DFT results

CsRbPdH4 (Pmmm) was studied in WC, where its lowest ω_opt(Γ) (< 0 if imaginary) equals 49.03 cm⁻¹.
YZnGa (P63mc) (at 8 GPa) was studied in PET-OMAD-S (machine-learned potential), where its lowest ω_opt(Γ) (< 0 if imaginary) equals 119.3 cm⁻¹.
Ta2AuAl (I4/mmm) was studied in EAM (force field) (remark: doubtful: it relaxed to a cell whose proportions differ from the given one's by over 8%), where its lowest ω_opt(Γ) (< 0 if imaginary) equals 58.92 cm⁻¹.
TaAs (I41md) (strained +3% in shear between [001] and [110]) was studied in DFT (PBEsol), where its lowest ω_opt(Γ) (< 0 if imaginary) equals 125.5 cm⁻¹.
NbAsS (Immm) (+3% axial strain along [001] at fixed cross-section) was studied in r2SCAN meta-GGA, where its lowest ω_opt(Γ) (< 0 if imaginary) equals 69.99 cm⁻¹.
Within DFT (PBEsol), TaNbPt2Pd8 (C2/m) is found to have a lowest ω_opt(Γ) (< 0 if imaginary) of 72.03 cm⁻¹.
Within DFT (PBEsol), Sr2MgAlIn2 (Cm) (+1.5% uniaxial strain along [010]) is found to have a lowest ω_opt(Γ) (< 0 if imaginary) of 65.79 cm⁻¹.
Ba3Sc2Cu2O5S2 (I4/mmm) (under uniaxial strain of -1.5% in the [001] direction) was studied in DFT (PBEsol), where its lowest ω_opt(Γ) (< 0 if imaginary) equals 39.97 cm⁻¹, its average electronic part of the relative permittivity equals 6.076 and its orientationally averaged refractive index in the long-wavelength limit equals 2.465.
In5GaP2Bi4 (C2) (same cell size and shape as In5GaAs2Bi4) was studied in r2SCAN meta-GGA, where its lowest ω_opt(Γ) (< 0 if imaginary) equals 29.53 cm⁻¹.
Within MACE-MPA-0 (machine-learned potential), YNi3Au2 (P6/mmm) (same cell size and shape as YNi3Cu2) is found to have a lowest ω_opt(Γ) (< 0 if imaginary) of 47.66 cm⁻¹.
SrMgAg5 (I-4m2) (-0.75% uniaxial strain along [001]) was studied in DFT (PBEsol), where its lowest ω_opt(Γ) (< 0 if imaginary) equals 67.48 cm⁻¹.
Rh2CdMg3 (Cmmm) was studied in DFT (PBEsol), where its lowest ω_opt(Γ) (< 0 if imaginary) equals 58.68 cm⁻¹.
BaYSe2F (P4/mmm) (-3% equibiaxial strain in (001), other strain components zero) was studied in DFT (PBEsol), where its lowest ω_opt(Γ) (< 0 if imaginary) equals 29.56 cm⁻¹, its average electronic part of the relative permittivity equals 6.028, its orientationally averaged refractive index in the long-wavelength limit equals 2.455 and its optical anisotropy Δn (ne − no) equals -0.414.
In3Al3NP5 (P3m1) was studied in DFT (PBEsol), where its lowest ω_opt(Γ) (< 0 if imaginary) equals 37.01 cm⁻¹.
ZrTaV2Ge2 (P4mm) was studied in PET-OMAD-S (machine-learned potential), where its lowest ω_opt(Γ) (< 0 if imaginary) equals 95.28 cm⁻¹.
AuInSn (F-43m) was studied in DFT (PBEsol), where its lowest ω_opt(Γ) (< 0 if imaginary) equals 114.0 cm⁻¹, its EPC constant λ equals 0.436 and its electron mean free path at 300 K equals 11.53 nm.
LaAgSn (P63mc) was studied in HSE06 hybrid DFT, where its lowest ω_opt(Γ) (< 0 if imaginary) equals 66.68 cm⁻¹.
MgCd4O5 (I-4) (-0.75% uniaxial strain along [001]) was studied in r2SCAN meta-GGA, where its lowest ω_opt(Γ) (< 0 if imaginary) equals 80.20 cm⁻¹.
Within DFT (PBEsol), Ta2FeCoNi4 (Cmmm) is found to have a lowest ω_opt(Γ) (< 0 if imaginary) of 90.62 cm⁻¹.
YVN2 (R-3m) was studied in DFT (PBEsol), where its lowest ω_opt(Γ) (< 0 if imaginary) equals 146.7 cm⁻¹.
Within r2SCAN meta-GGA, VB2 (R-3m) (+0.8% uniaxial strain along [0001]) is found to have a lowest ω_opt(Γ) (< 0 if imaginary) of 279.7 cm⁻¹.
TiW (Fd-3m) (same cell size and shape as VW) was studied in PET-OMAD-S (machine-learned potential), where its lowest ω_opt(Γ) (< 0 if imaginary) equals 171.0 cm⁻¹.
Within rVV10, Hf3ZrSe8 (P-3m1) (at 2 GPa) is found to have a lowest ω_opt(Γ) (< 0 if imaginary) of 19.41 cm⁻¹.
Within PET-OMat-S (machine-learned potential), Sc2NiAs (Amm2) is found to have a lowest ω_opt(Γ) (< 0 if imaginary) of 124.7 cm⁻¹.
BaCo2F6 (P-31m) (under uniaxial strain of +0.8% in the [11-20] direction) was studied in MACE-MPA-0 (machine-learned potential), where its lowest ω_opt(Γ) (< 0 if imaginary) equals 81.98 cm⁻¹.
Within DFT (PBEsol), Hf3RuCN3 (Pm-3m) (same cell size and shape as Hf3ZrCN3) is found to have a lowest ω_opt(Γ) (< 0 if imaginary) of -113.8 cm⁻¹.
Within SevenNet-0 (machine-learned potential), Pd4AuSn (C2/m) is found to have a lowest ω_opt(Γ) (< 0 if imaginary) of 65.59 cm⁻¹.
stannite Cu2HgGeTe4 (I-42m) was studied in PET-OMat-S+D3(BJ) (machine-learned potential), where its lowest ω_opt(Γ) (< 0 if imaginary) equals 28.46 cm⁻¹, its direction-averaged lattice contribution to the thermal conductivity at 300 K equals 2.003 W/(m·K), its 300 K lattice thermal conductivity (LTC) transverse to the c axis equals 2.239 W/(m·K), its lattice thermal conductivity in the c direction at 300 K equals 1.531 W/(m·K) and its lattice thermal conductivity (κxx + κyy + κzz)/3 at 300 K with one isotope per element equals 2.020 W/(m·K).
MgCd2Zn2S5 (Imm2) (biaxially strained by +1% in the (001) plane) was studied in r2SCAN meta-GGA, where its lowest ω_opt(Γ) (< 0 if imaginary) equals 44.63 cm⁻¹.
ScRh2Pt (P4/mmm) was studied in PET-OMat-S (machine-learned potential), where its lowest ω_opt(Γ) (< 0 if imaginary) equals 135.3 cm⁻¹.
CdSiP2 chalcopyrite (biaxially strained by -1.5% in the (001) plane) was studied in DFT (PBEsol), where its lowest ω_opt(Γ) (< 0 if imaginary) equals 61.86 cm⁻¹, its direction-averaged lattice contribution to the thermal conductivity at 300 K equals 13.20 W/(m·K), its 300 K lattice thermal conductivity (LTC) transverse to the c axis equals 13.56 W/(m·K), its lattice thermal conductivity in the c direction at 300 K equals 12.46 W/(m·K) and its lattice thermal conductivity (κxx + κyy + κzz)/3 at 300 K with one isotope per element equals 13.60 W/(m·K). Experiment gives unstrained CdSiP2 (I-42d) a thermal conductivity of 13.6 W/(m K) (295 K).
BaNi2Cd (R-3m) (on the lattice of BaRh2Cd) was studied in PET-OMat-S (machine-learned potential), where its lowest ω_opt(Γ) (< 0 if imaginary) equals 40.44 cm⁻¹.